compound  symmetry  theory  remark  E_form [eV atom⁻¹]  observed
C40 tantalum disilicide  -  RPBE  -  -0.45  formation enthalpy = -28.5 kcal/mol, or -0.412 eV/atom (hexagonal, 298 K)
indium antimonide  -  PET-OMATPES (a learned potential that was trained on r²SCAN), at its own relaxed structure and not DFT's  -  -0.26  formation enthalpy = -30.5 kJ/mol (zincblende, 300 K)
KSi2P3  C2/c  BLYP  -  -0.39  -
monoclinic zirconium dioxide  -  revPBE+D3  -  -3.38  formation enthalpy = -1080 kJ/mol (monoclinic, 298 K)
C14 ScMn2  P63/mmc  PBEsol  -  -0.13  -
monoclinic barium orthotitanate  -  PET-OMat (a learned potential that was trained on PBE), at its own relaxed structure and not DFT's  -  -3.00  formation enthalpy = -2243 kJ/mol, or -3.321 eV per atom
tetragonal LiBa₄Ga₅Se₁₂  P-42₁c  PBE+D3  -  -1.24  -
α-BeH2  Ibam  revPBE+D3  -  0.04  BeH2 (phase not stated): formation enthalpy = -19 kJ/mol (298 K)
Sm4GaSbS9  Aea2  vdW-DF-cx  -  -1.66  -
rock-salt CoO  Fm-3m  HSEsol  -  -1.45  formation enthalpy = -237.9 kJ/mol
D019 YAl3  P63/mmc  PET-OMATPES (a learned potential that was trained on r²SCAN), at its own relaxed structure and not DFT's  -  -0.47  formation enthalpy = -185.6 kJ/mol (Calvet calorimetry)
Mn3Al2Si3O12  Ia-3d  r²SCAN+U  -  -2.90  formation enthalpy = -5686.9 kJ/mol, or -2.947 eV/atom (spessartine, 298 K)
Nd10OSe14  I41/acd  HSE06+D3  -  -2.35  -
monoclinic chromium(II) sulfide  -  PBE  -  -0.51  formation enthalpy = -155.65 kJ/mol, or -0.8066 eV/atom (monoclinic, 298 K)
magnesium aluminate spinel  -  PBE0  -  -3.12  formation enthalpy = -2299.3 kJ/mol (spinel, 298 K)
orthorhombic lithium cesium sulfate  Pnma  RPBE  -  -1.76  -
α-ThSi2-type LaSi2  I41/amd  rVV10  -  -0.57  formation enthalpy = -44.4 kcal/mol (298 K)
rhombohedral chromium tribromide  R-3  rVV10  -  -0.78  formation enthalpy = -427 kJ/mol (298 K)
kesterite copper zinc germanium sulfide  -  LDA  -  -0.51  -
CsGdHgSe3  Cmcm  PBEsol  -  -1.26  -
chalcopyrite AgInS2  I-42d  HSEsol  -  -0.55  -
monoclinic Na₂In₂GeS₆  Cc  LAK  -  -0.98  -
monoclinic Cs₂Hg₃I₈  Cm  revTPSS  it relaxed far from the starting structure  -0.74  -
wurtz-stannite AgCd₂GaS₄  -  RPBE  -  -0.57  -